First-principles data

Zr2GeSiO8 [No. 65]
functional: MACE-MPA-0 (machine-learned potential)
volume: 11.0 A^3/atom

Ta2HfC3 [No. 71]
functional: PW91
volume: 11.6 A^3/atom

PdPtFe2 [No. 47]
functional: GGA-PBE
volume: 13.9 A^3/atom

ordered Zn0.5Cd0.5Te [No. 160]
functional: MACE-MPA-0 (machine-learned potential)
volume: 33.2 A^3/atom

Ni3RuGe2Si2 [No. 6], (001)-plane biaxial strain: -2%
functional: GGA-PBE
volume: 13.2 A^3/atom

Zr2SrBaO6 [No. 123], (001)-plane biaxial strain: +2.4%
functional: rigid-ion Morse (force field)
volume: 15.2 A^3/atom

B3Al2Sb5 [No. 5]
functional: GGA-PBE
volume: 22.6 A^3/atom

ordered Ga0.5Al1.5O3 [No. 146], (0001)-plane biaxial strain: -0.75%
functional: DFT-LDA
volume: 8.5 A^3/atom

ordered Cd0.5Zn0.5Se [No. 156], uniaxial strain ε = +0.5% along [0001]
functional: PBE+D3(BJ)
volume: 25.8 A^3/atom

Sn2GeSe6 [C2/m], +2.4% biaxial strain in the (001) plane
functional: PBE+D3(BJ)
volume: 25.3 A^3/atom

Al3Ga2AsSb4 [No. 44]
functional: GGA-PBE
volume: 28.8 A^3/atom

L21 AlRu2Nb
functional: DFT-LDA
volume: 14.2 A^3/atom
measured: volume = 14.43 Å³/atom (diffraction)